First-principles data

At the PET-OMat-S (machine-learned potential) level, Li<sub>5</sub>HfP<sub>3</sub> (#15) shows an E<sub>form</sub> of -0.82 eV/atom. At the PBE level, Al<sub>4</sub>SbPS<sub>3</sub> (#187) shows an average volume per atom of 21.1 Å³/atom. According to PBEsol, CdZn<sub>6</sub>Se<sub>3</sub>Te<sub>4</sub> (#160) (biaxial ε<sub>∥</sub> = +2%, (0001) plane) has a calculated minimum vertical band gap of 0.183 eV. According to LDA (VWN), CoAuZn2 (P4/mmm) has a magnetic moment of 0.00 μ_B/atom. As measured, GaP (P63mc) has a band gap of 2.19 eV (nanostructure, film, 10 K, photoluminescence excitation). At the GW (G0W0 from PBEsol) level, wurtzite GaP (strained +1.8% in shear between [0001] and [11-20]) shows a calculated energy gap of 2.07 eV. According to PET-OMAD-S (machine-learned potential), HfZrN2 (P-6m2) (remark: without LO-TO splitting) has a highest-frequency Γ mode without LO–TO splitting of 636 1/cm. Experimentally, unstrained MgSe (zincblende, F-43m) has a band gap of 4.0 eV. According to HSE06@PBE, NaCl-type MgSe (+1.5% [110] uniaxial strain) has a calculated minimum vertical band gap of 3.206 eV. At the r2SCAN level, In2AlSb3 (C2221) shows a bulk elastic modulus of 47 GPa. According to MACE-MPA-0 (machine-learned potential), Rb<sub>2</sub>NaSbI<sub>6</sub> (#123) has a frequency of the lowest Γ-point optical mode (negative values denote imaginary frequencies) of -55.78 1/cm. According to PBE, Cs<sub>4</sub>ClBr<sub>3</sub> (#65) has an electron band mass of 0.33 m_0. As measured, unstrained SiC (27-layer polytype, R3m) has a volume of 10.34 Å³/atom (diffraction). According to Tersoff (force field), 27R-SiC (-1.5% [1-100] uniaxial strain) has an average volume per atom of 10.3 Å³/atom. According to HSE06@PBE, InGaS<sub>2</sub> (#160) (at the lattice parameters of InGaSe<sub>2</sub>) has a calculated energy gap of 1.01 eV.